DFT results

With DFT-HSE06, we obtain for GaSiTi (Cmcm) (at 3 GPa) a volume per atom of 14.5 A^3/atom.
Calculations on AlGa2NP2 (Imm2) with MACE-MPA-0 (machine-learned potential) (remark: without LO-TO splitting) yield a highest phonon wavenumber at q = 0 (without LO–TO splitting) of 466 cm^-1.
With PET-OMat-S (machine-learned potential), we obtain for MgMnSn (P4/nmm) a volume per atom of 20.1 A^3/atom.
Calculations on AlCl2InO2 (Pmm2) with rVV10 yield a highest Γ-point phonon frequency of the simulation cell of 699.5 cm^-1.
Calculations on C3Si2V (P3m1) with DFT-r2SCAN (remark: without LO-TO splitting) yield a highest phonon wavenumber at q = 0 (without LO–TO splitting) of 811 cm^-1.
Calculations on hexagonal diamond silicon (P6_3/mmc) ((10-10) in-plane biaxial strain of -3%) with modified Tersoff (force field) yield a volume per atom of 19.2 A^3/atom. In the lab, unstrained Si (Fd-3m) shows a volume of 20.02 Å³/atom (diffraction).
Calculations on HfN2W2 (Immm) with DFT-r2SCAN yield a near-Fermi-level density of states (DOS, window half-width ≈ 0.2 eV) of 0.342 states/eV per atom, a direction-averaged Drude plasma frequency of 4.392 eV and an orientationally averaged ρλ figure of merit of 13.66 10⁻¹⁶ Ω m².
Calculations on LiOsPbV (F-43m) with DFT-HSE06 (remark: doubtful: it includes the strain energy of another functional's geometry) yield a formation energy from the elements of 0.03 eV atom⁻¹.